| Formula | Space group | Functional | Result | expt. |
|---|---|---|---|---|
| SrGa12O19 | P63/mmc | a calculation of effective masses (r²SCAN on HSE06's structure, without spin-orbit coupling) | energy separation between the CBM and the opposite-spin conduction band edge 0.00 eV; splitting between the lowest and next conduction bands at the conduction band minimum 0.55 eV; smallest energy separation to the next band among states near the valence band maximum 0.00 eV; hole effective mass in the lightest direction 1.98 mₑ; splitting between the spin-up and spin-down valence band maxima 0.00 eV; energy separation to the next band at the valence band maximum 0.01 eV | - |
| CuMg₃₀GaV₁₆O₇₂ | P3, trigonal | r²SCAN, without spin-orbit coupling, over all directions | electron band mass 27.94 mₑ | - |
| ε-ZrH₂ | - | r²SCAN | atomic volume 9 Å3/atom | volume 9.25 Å³/atom (diffraction) |
| Li₃NbS₄ | I4₁/amd, tetragonal | derived from HSE06, and from the study of doping limits (r²SCAN+rVV10, against HSE06's band edges) | doping-limit window width 1.39 eV | - |
| Zr₄PbB₂N₂(0001) slab | P6̄m2, hexagonal | PBEsol | surface energy γ 1.4 J m⁻² | - |
| Bi2GeTe5 | P-1 | r²SCAN+rVV10 | atomic volume 35 Å3/atom | - |
| La₃SnN | Cmcm, orthorhombic | r²SCAN | theoretical band gap 0.0 eV | - |
| Mo₂Ni₂₁B₇ | Fm3̄m, cubic | r²SCAN | atomic volume 9 Å3/atom | - |
| Co₂Ni₅Ga₄Sb₄ | R3̄m, rhombohedral | r²SCAN | net magnetic moment μ 0.0 μB/atom | - |
| Cu₃O₄(110) slab | C2/m, monoclinic | r²SCAN+U+rVV10 | surface energy γ 0.7 J m⁻² | - |
| Os₂Ga₅Si(001) slab | Fmmm, orthorhombic | r²SCAN | surface energy γ 0.7 J m⁻² | - |
| BaLu₂Se₄ | Pnma, orthorhombic | r²SCAN+rVV10 | atomic volume 27 Å3/atom | volume 27.54 Å³/atom (293 K, diffraction) |